First-principles data

rutile MgF2 (P42/mnm), (001) surface, 4.6 Å film; HSE06+D3(BJ); ionization potential (IP): 9.2 eV
orthorhombic Ta2NbCN2 (Amm2); PET-OMAD-S (machine-learned potential); E_form: -1.0 eV atom⁻¹
orthorhombic Ni2Cu3 intermetallic (Immm); vdW-DF-C09; volume: 11 A^3/atom
CdHgTe2 (P3m1), (11-20) surface, 9.4 Å film; DFT-PBE; ionization potential (IP): 5.3 eV
Cr3Si (Pm-3n), neutral Si-on-Cr antisite, 32-atom cell; PW91; D(E) averaged from about 0.4 eV below to about 0.4 eV above E_F: 0.735 states/eV per atom
trigonal NbW3S7Se (P3m1), neutral S on the W site (site 3 of 3), 36-atom supercell; r2SCAN+D3(BJ) (remark: doubtful: the average over energy may be far from the value at the Fermi level itself, and can even change the other way); D(E) averaged from about 0.4 eV below to about 0.4 eV above E_F: 0.252 states/eV per atom
PtAuIn4 (R-3m); MACE-MPA-0 (machine-learned potential); volume: 24 A^3/atom
monoclinic ZrCS (010) surface (C2/m), slab thickness = 5.4 Å; DFT-PBE; work function φ: 3.8 eV
orthorhombic Sn2CGe (100) surface (Pmn21), slab thickness = 3.9 Å; DFT-PBEsol; EA: 3.9 eV
tetragonal Hf4CN3 (I4/mmm); DFT (r2SCAN); D(E) averaged from about 0.4 eV below to about 0.4 eV above E_F: 0.225 states/eV per atom
SnGe (Cm), P substituting for Ge (site 1 of 5), 1 in 15; MACE-MPA-0 (machine-learned potential); ΔE_sub: 0.3 eV
β-gallium(III) oxide (100) surface (C2/m), slab thickness = 6.0 Å; PBE+D3(BJ) (remark: doubtful: it includes the strain energy of another functional's geometry); γ_surf: 0.8 J m-2
rhombohedral MgBi2TiS6 (magnesium bismuth titanium sulfide) (R3); DFT-PBEsol; lattice constant a: 6.689 Å; length of lattice vector c: 17.13 Å
NiCu2, (010) film, about 7 Å thick, with Ag for the outermost Cu; DFT-PBE; largest local spin magnetic moment μ_spin: 0.218 μ_B
tetragonal lithium thiophosphate (100) surface (I-42m), slab thickness = 5.6 Å; DFT-PBE; ionization potential (IP): 5.7 eV
Sb2SeTe2, Br substitutional on Se in a sheet, doped with 25% bromine, biaxially strained in-plane by +0.75%; DFT-PBE (remark: doubtful); work function φ: 4.5 eV
Sr2ZnN2 (I4/mmm); HSE06@PBE; calculated band gap: 1.8 eV
trigonal ordered Si0.5Ge0.25Sn0.25 (P3m1), Ga substitutional on Si (next to 3 Si and 1 Sn), 12.5% Ga doping; DFT-PBEsol; D(E) averaged from about 0.4 eV below to about 0.4 eV above E_F: 0.141 states/eV per atom
tetragonal CoAl4 intermetallic (I4/m), (001) slab, slab thickness = 5.7 Å; DFT (LDA) (remark: doubtful: it includes the strain energy of another functional's geometry); γ_surf: 1.4 J m-2
monoclinic ordered AlP0.375As0.625 (Cm), neutral Al vacancy (site 5 of 8), 32-atom supercell; HSEsol (remark: doubtful: the moment doesn't fit the electron count, so bands are partly filled on this k-mesh); calculated maximum bandgap in the neighbourhood of the Fermi energy: 0.787 eV; calculated occupied-unoccupied gap: 0.000 eV; total spin magnetic moment of the cell: 1.5 μ_B; largest local spin magnetic moment μ_spin: 0.245 μ_B
YSc2In3N6 (C2/m); MACE-MPA-0+D3(BJ) (machine-learned potential); isotropic shear modulus μ (Hill approximation): 116.5 GPa; Young's modulus (Voigt–Reuss–Hill average): 289.2 GPa; Poisson's ratio (Hill): 0.241; v_L (polycrystal): 7.130 km s⁻¹; aggregate shear-wave velocity V_S: 4.165 km s⁻¹; θ_D from the mean sound velocity: 592.4 K
rhombohedral ordered Mg0.8Cd0.2O (R-3m); DFT-PBE; lattice constant a: 3.070 Å; length of lattice vector c: 38.16 Å; density: 4.632 g cm⁻³; nearest-neighbor distance averaged over all atoms: 2.157 Å; average distance between Cd and its 6 nearest neighbours: 2.353 Å
rhombohedral ordered InSe0.5S0.5 (R3m), nanosheet, 3-layer slab; DFT (LDA); calculated direct gap E_g,dir: 0.775 eV
trigonal tin dioxide (0001) surface (P3221), slab thickness = 12.5 Å; DFT-PBEsol; ionization potential (IP): 7.3 eV [experiment: SnO2 (rutile, P42/mnm): ionisation energy 8.5 eV]